Simulation summary

Cd<sub>0.875</sub>Rh<sub>0.125</sub>Se (P6<sub>3</sub>mc, hexagonal), random substitutional alloy / r²SCAN+rVV10 / volume: 27 Å³/atom
BiLaO<sub>2</sub>Te (I4/mmm, tetragonal), random substitutional alloy / r²SCAN / volume: 21 Å³/atom
Ir<sub>4</sub>Sr<sub>7</sub>O<sub>19</sub> (P-1, triclinic) / r²SCAN / volume: 13 Å³/atom
RbCl<sub>5</sub> (Cm, monoclinic) / r²SCAN+rVV10 / volume: 30 Å³/atom
Ti<sub>3</sub>Al<sub>0.25</sub>Si<sub>0.75</sub>C<sub>2</sub> (P6<sub>3</sub>/mmc, hexagonal), random substitutional alloy / r²SCAN / volume: 12 Å³/atom
AlV4S8 (F-43m) / r²SCAN / volume: 18 Å³/atom
scheelite-type VYO<sub>4</sub> / r²SCAN / volume: 12 Å³/atom [experiment: VYO4 (I41/amd): volume = 13.28 Å³/atom (diffraction)]
HgZnSe (62.9% Hg) (F-43m, cubic), random substitutional alloy / r²SCAN+rVV10 / volume: 26 Å³/atom
double perovskite ReMnBa<sub>2</sub>O<sub>6</sub> / r²SCAN+U / volume: 14 Å³/atom
Zn<sub>2</sub>Sr<sub>2</sub>As<sub>3</sub> (C2/m, monoclinic) / r²SCAN / volume: 24 Å³/atom [experiment: volume = 23.86 Å³/atom (173 K, diffraction)]
W(S<sub>0.7425</sub>Te<sub>0.2575</sub>)<sub>2</sub> (R3m, rhombohedral), random substitutional alloy / r²SCAN+rVV10 / volume: 21 Å³/atom
Pd2In3 (P-3m1) / r²SCAN / volume: 20 Å³/atom
anatase (TiO<sub>2</sub>) / r²SCAN / volume: 11 Å³/atom [experiment: volume = 11.36 Å³/atom (diffraction)]
BaCaZn (Cmcm) / r²SCAN+rVV10 / volume: 38 Å³/atom
Ba2Nd2Co4O11 (Pmmm) / r²SCAN / volume: 12 Å³/atom [experiment: volume = 12.16 Å³/atom (diffraction)]
Zn<sub>0.867</sub>Cr<sub>0.133</sub>Te (F-43m, cubic), random substitutional alloy / r²SCAN+rVV10 / volume: 28 Å³/atom
TaRhS4 (Pmn21) / r²SCAN+rVV10 / volume: 19 Å³/atom
CoPt<sub>0.75</sub>Sn<sub>0.25</sub>F<sub>6</sub> (R-3, rhombohedral), random substitutional alloy / r²SCAN+U / volume: 13 Å³/atom
Cu<sub>0.25</sub>Ag<sub>0.75</sub>InTe<sub>2</sub> (I-42d, tetragonal), random substitutional alloy / r²SCAN+rVV10 / volume: 32 Å³/atom
Ni<sub>0.25</sub>Pd<sub>0.75</sub>Si (Pnma, orthorhombic), random substitutional alloy / r²SCAN / volume: 14 Å³/atom
Gd<sub>0.5</sub>Er<sub>0.5</sub>PdSi (Pmmn, orthorhombic), random substitutional alloy / r²SCAN / volume: 19 Å³/atom
Ga<sub>2</sub>SrSb<sub>2</sub>O<sub>7</sub> (R32, rhombohedral) / r²SCAN / volume: 17 Å³/atom
ULiBr<sub>4</sub> (C2/m, monoclinic) / r²SCAN+rVV10 / volume: 31 Å³/atom
RbPaH2Cl8 (P-1) / r²SCAN+rVV10 / volume: 26 Å³/atom
stannite-type SnHgCu<sub>2</sub>Te<sub>4</sub> / r²SCAN+rVV10 / volume: 30 Å³/atom
CaPd2Si2 (I4/mmm) / r²SCAN / volume: 17 Å³/atom
CrSe2 (P63/mmc) / r²SCAN+rVV10 / volume: 20 Å³/atom
PdPoBr<sub>2</sub> (P2<sub>1</sub>/m, monoclinic) / r²SCAN+rVV10 / volume: 27 Å³/atom
melilite-type MnSr<sub>2</sub>Ge<sub>2</sub>OS<sub>6</sub> / r²SCAN / volume: 24 Å³/atom [experiment: volume = 23.42 Å³/atom (293 K, diffraction)]
LaTi<sub>0.375</sub>Sc<sub>0.625</sub>O<sub>3</sub> (Pnma, orthorhombic), random substitutional alloy / r²SCAN+U / volume: 13 Å³/atom
WYN<sub>3</sub> (C2/c, monoclinic) / r²SCAN / volume: 15 Å³/atom
WLi<sub>2</sub>Br<sub>6</sub> (R-3, rhombohedral) / r²SCAN+U+rVV10 / volume: 26 Å³/atom